Compound; Space group; Case; lab value; Theory; Remark; Result
rhombohedral TlGaTeS; R3m; freestanding sheet, 1-layer; -; PBE+D3(BJ); -; calculated E_gap 0.00 eV
rhombohedral cesium hexafluoroantimonate(11-20) slab; R-3; 12.2 Å thick; -; PBE; -; "mean NN distance 2.075 angstrom; separation of the film's two opposite outermost atomic planes 11.09 angstrom; shortest interatomic distance 1.913 angstrom"
monoclinic ordered Sn0.25Ge1.75C; Cm; phosphorus-for-germanium substitution (site 1 of 7), 1-in-21 replacement; -; PBEsol; -; "unit-cell edge length a 13.31 angstrom; b-axis length 3.467 angstrom; c 8.558 angstrom; doped-site bond distance d_avg, averaged over the 2 nearest neighbours 1.945 angstrom; volume change per atom -0.435 %"
orthorhombic IrCo5(010) slab; Cmmm; 10.5 Å thick; -; PBEsol; -; "mean NN distance 2.452 angstrom; separation of the film's two opposite outermost atomic planes 8.749 angstrom; shortest interatomic distance 2.410 angstrom"
Zr4AuP; P4/mcc; -; -; PBEsol; -; "unit-cell edge length a 6.553 angstrom; c 5.348 angstrom; density 8.574 g/cm3; mean NN distance 2.713 angstrom; shortest interatomic distance 2.674 angstrom"
hexagonal zinc sulfide; -; -; band gap = 3.91 eV (2H, 2 K, gap at Gamma); HSE06@PBE; -; calculated E_gap 3.38 eV
monoclinic Sc3Al2InN6; Cm; -; -; r²SCAN; -; "harmonic mean of the directional hole effective masses 0.611 m₀; mixing energy relative to ScInN2 and ScAlN2 in the Cm structure 67.97 meV atom⁻¹"
hexagonal TaMoSe4; P-6m2; neutral selenium-on-molybdenum antisite defect, supercell of 24 atoms; -; r²SCAN; -; density of states within about 0.4 eV of the Fermi energy 0.484 states/eV per atom
monoclinic In2Sc2GaAlN6; Cm; -; -; PBEsol; -; electron effective mass m* 0.28 m₀
Na4BaS2I2; P4/mmm; -; -; PBE; doubtful: it includes the strain energy of another functional's geometry; ΔHf -1.31 eV/atom
SnPt2S6; -; bromine-for-sulfur substitution (next to 1 Pt and 2 Sn) in a sheet, 1-in-18 replacement; -; r²SCAN; -; "unit-cell edge length a 3.588 angstrom; b-axis length 18.64 angstrom; distance between the outermost atomic planes 3.392 angstrom; doped-site bond distance d_avg, averaged over the 3 nearest neighbours 2.904 angstrom; change in the in-plane area per atom 0.727 %"
HfNb2TiC4; C2/m; (010) surface, 6.3 Å film; -; LDA; -; work function Φ 4.16 eV
HfZr3Se8; P-3m1; sheet, 3 layers; -; PBE+D3(BJ); -; electron affinity 5.24 eV
BTaO4; I41/amd; -; -; PBE; doubtful; electron effective mass m* 4.34 m₀
CeFeSi; P4/nmm; (100) surface, 4.0 Å film; -; PBE; -; E_surf 1.29 J m-2
trigonal HfSeTe; P3m1; freestanding sheet, thickness of 2 layers; -; PBE+D3(BJ); -; DOS(EF) 0.249 states/eV per atom
tetragonal MnAu2(001) slab; I4/mmm; 8.7 Å thick; -; LDA; -; work function Φ 4.87 eV
monoclinic ordered GaP0.125As0.875; Cm; -; -; PBE; -; harmonic mean of the directional hole effective masses 0.055 m₀
orthorhombic Ta2WCN2; Amm2; -; -; r²SCAN; -; density of states within about 0.2 eV of the Fermi energy 0.044 states/eV per atom
In3NP2; P3m1; (11-20) surface, 5.9 Å film; -; PBEsol; -; ionization potential 5.08 eV
tetragonal ordered CdTe0.25Se0.5S0.25; P-42m; -; -; SevenNet-l3i5 (machine-learned potential); -; ΔHf -0.58 eV/atom
SeS; C2; -; -; MACE-MPA-0+D3(BJ) (machine-learned potential); doubtful: it relaxed to a cell whose proportions differ from the given one's by over 8%; Debye temperature derived from elastic moduli 152.8 K
trigonal ordered W0.5Mo0.5N(11-20) slab; P3m1; 5.9 Å thick; -; PBE; -; E_surf 1.23 J m-2
HfZr2TiO8; P-42m; neutral Ti-on-Zr antisite, 24-atom cell; -; PBE; -; "mean radial shift ⟨Δr⟩ of the defect's first neighbours (negative if inward) -0.015 angstrom; displacement d_max of the most displaced host atom 0.186 angstrom"
trigonal GeSiCSn(11-20) slab; P3m1; 7.4 Å thick; -; PBE; -; electron affinity 4.19 eV
tetragonal NbVO4; I41md; -; -; HSE06; -; maximum site-projected spin moment 1.465 μB
hexagonal NaAgCO3; P63/mmc; -; -; MACE-MPA-0+D3(BJ) (machine-learned potential); -; "elastic stiffness coefficient c44 4.40 GPa; largest normal-mode wavenumber at the simulation cell's Brillouin-zone center 1373 1/cm; VRH Poisson's ratio 0.378"
orthorhombic antimony sulfoiodide; Pnma; -; volume = 29.73 Å³/atom (diffraction); PBE+D3(BJ); -; mean atomic volume 28.8 Å³ per atom
monoclinic SnPtS4; C2/m; freestanding sheet, thickness of 2 layers; -; PBE+D3(BJ); -; electron affinity 5.03 eV
WSSe; R3m; sheet, 3 layers; -; WC; -; harmonic mean of the directional hole effective masses 0.839 m₀
HfZrO4; I41/a; (110) surface, 5.3 Å film; -; HSE06@PBE; -; calculated E_gap 4.70 eV
PtSeTe; P-3m1; (10-10) surface, 17.0 Å film; -; PBE; doubtful: it includes the strain energy of another functional's geometry; E_surf 0.57 J m-2